HfGeSi2N4O2 [P1]
functional: MACE-MPA-0 (machine-learned potential)
volume per atom: 14.1 Å³/atom

L-antimony(III) oxyfluoride [Pnma]
functional: HSE06@PBE
calculated maximum gap around the Fermi energy: 4.223 eV
calculated energy separation between the highest filled and lowest empty states: 4.223 eV

ordered W0.5Mo0.5SeTe [P3m1]
functional: TASK
calculated maximum gap around the Fermi energy: 0.828 eV
calculated energy separation between the highest filled and lowest empty states: 0.828 eV

SnPbTe2 [P4/mmm], (1 1 0) facet, t_film = 19.4 Å
functional: r2SCAN meta-GGA
valence band maximum below the vacuum level: 4.28 eV

MnMg3Te4 [P-4m2], neutral Mg self-interstitial, 32-atom supercell, elemental reference states
functional: DFT (PBE)
defect formation energy: 0.69 eV

ordered GaP0.5As0.5 [Cm], S-for-P substitution (site 2 of 2), 25% S substitution
functional: r2SCAN meta-GGA
calculated maximum gap around the Fermi energy: 1.080 eV
calculated energy separation between the highest filled and lowest empty states: 0.000 eV
observed: undoped GaP0.5As0.5 (alloy, F-43m): band gap = 2.05 eV

IrTiO4 [P-421m], neutral missing Ir atom, 24-atom supercell, elemental reference states
functional: DFT (PBEsol)
defect formation energy: 3.57 eV

TiSi [Cmmm], (010) surface, 12.3 Å film
functional: r2SCAN meta-GGA
surface formation energy: 1.20 J/m²

half-Heusler ScPdSb [F-43m]
functional: DFT (PBEsol)
K_0: 111 GPa

In2Ni3Sb2 [C2/m], (0 0 1) facet, t_film = 14.9 Å
functional: r2SCAN meta-GGA
surface formation energy: 0.66 J/m²

CrNbO4 (chromium niobate) [I-4m2], (1 0 0) facet, t_film = 5.8 Å
functional: HSE06 hybrid DFT
maximum atom-resolved spin moment: 2.851 μ_B

β-manganese dioxide
functional: DFT (PBEsol)
DOS within ~0.4 eV of E_F: 0.278 states/eV per atom
maximum atom-resolved spin moment: 2.425 μ_B
observed: ordered moment = 2.34 μB (rutile, for Mn, neutron scattering)

Ga2AlP3 [I-4m2]
functional: r2SCAN meta-GGA
calculated maximum gap around the Fermi energy: 1.920 eV
calculated energy separation between the highest filled and lowest empty states: 1.920 eV

Zn4S3O [P-43m]
functional: DFT-LDA
formation energy per atom: -0.97 eV per atom

zinc-blende GaP [F-43m], (110) surface, 9.6 Å film
functional: PBE+D3
electron affinity (EA): 4.36 eV
observed: electron affinity = 3.74 eV ((110) face, photoemission ionisation energy less the band gap)

antifluorite Mg2Ge [Fm-3m], In substituting for Ge, 1 in 8
functional: DFT (PBEsol)
remark: doubtful
total magnetic moment per cell: 0.331 μ_B
maximum atom-resolved spin moment: 0.036 μ_B

sphalerite (zinc sulfide)
functional: HSE06 hybrid DFT
calculated band-gap energy: 3.49 eV
observed: band gap = 3.66 eV (zincblende, 300 K)

Cs2MgCdBr6 [P-3m1], (10-10) surface, 13.1 Å film
functional: DFT-LDA
electron affinity (EA): 2.82 eV

zinc-blende tin carbide [F-43m], (1 1 0) facet, 10.7 Å film with H-terminated surfaces
functional: DFT (PBEsol)
surface energy referenced to the bulk and molecular H2: -0.220 J/m²

Al2Mo [P4/mmm], neutral missing Al atom, biaxial ε_∥ = +0.75% on (001), 48 atoms/cell
functional: r2SCAN meta-GGA
DOS within ~0.4 eV of E_F: 0.465 states/eV per atom

Se [P3121], neutral Se vacancy, 27-atom cell, from the pure elements
functional: PET-MAD-S 1.6+D3(BJ) (machine-learned potential)
remark: doubtful: it relaxed to a cell whose proportions differ from the given one's by over 8%
defect formation energy: 1.19 eV

Pt2Si (diplatinum silicide) [I4/mmm], (1 0 0) facet, t_film = 9.9 Å
functional: WC
DOS within ~0.2 eV of E_F: 0.440 states/eV per atom

LiHgTe [Pnma], (1 0 0) facet, t_film = 7.8 Å
functional: DFT (PBEsol)
remark: doubtful: the cells may differ in a second way, such as a distortion that only some of them made, so their differences needn't come from the stated change
surface formation energy: 0.39 J/m²

TeSe [P4/mmm]
functional: DFT (PBE)
DOS within ~0.4 eV of E_F: 0.589 states/eV per atom

GeSiO4 [Pmn21], (100) surface, 8.4 Å film
functional: DFT (PBE)
electron affinity (EA): 5.74 eV

MnFe6 [C2/m]
functional: SevenNet-l3i5 (machine-learned potential)
lowest zone-center optical phonon frequency (negative if imaginary): 132.6 cm⁻¹

InAs (indium arsenide) [Pa-3], (0 0 1) facet, t_film = 11.1 Å
functional: DFT (PBE)
valence band maximum below the vacuum level: 4.75 eV
observed: InAs (F-43m): ionisation energy = 5.3 eV (photoemission threshold)

ordered AlAs0.75Sb0.25 [R3m], (11-20) facet, t_film = 10.4 Å
functional: HSE06 hybrid DFT
valence band maximum below the vacuum level: 5.46 eV

ordered SnS1.5Se0.5 [Pmc21]
functional: PBE+D3
remark: doubtful: it includes the strain energy of another functional's geometry
formation energy per atom: -0.46 eV per atom

MoW2Si6 [C222], (0 0 1) facet, t_film = 19.8 Å
functional: r2SCAN+rVV10
electron work function: 4.24 eV

ordered Mg0.1Zn0.1Cd0.8Se [Pm]
functional: DFT (PBE)
average distance from Mg to its 4 nearest neighbors: 2.633 Å
average distance from Zn to its 4 nearest neighbors: 2.548 Å

Pb2RbAsBr2 [P-6m2], (11-20) facet, t_film = 8.6 Å
functional: DFT (PBEsol)
valence band maximum below the vacuum level: 4.02 eV